{"compound": "Au15AgSn4", "space_group": "P4/mmm", "method": "SG4", "volume [Å³/atom]": 18.1}
{"compound": "Ca3ScNSb2", "space_group": "Immm", "system": "+1% uniaxial deformation along [010]", "method": "BEEF-vdW", "volume [Å³/atom]": 25.0}
{"compound": "BeHg3SeTe3", "space_group": "Amm2", "system": "under 3 GPa", "method": "DFT-r2SCAN", "volume [Å³/atom]": 28.8}
{"compound": "AuPbSb", "space_group": "F-43m", "method": "DFT-PBEsol", "volume [Å³/atom]": 26.6}
{"compound": "B7NP6", "space_group": "I-4m2", "system": "+3% biaxial strain in the (001) plane", "method": "SevenNet-0 (machine-learned potential)", "volume [Å³/atom]": 11.1}
{"compound": "Cs2Zn2SbP", "space_group": "Pmmn", "method": "DFT-PBEsol", "volume [Å³/atom]": 31.3}
{"compound": "TaS2", "space_group": "P-6m2", "method": "r²SCAN+D3(BJ)", "volume [Å³/atom]": 19.4, "experimental value": "TaS2 (Fmm2): volume 35.06 Å³/atom (diffraction)"}
{"compound": "Ag6O2ClBr", "space_group": "Cmmm", "method": "DFT-r2SCAN", "remark": "doubtful", "volume [Å³/atom]": 18.2}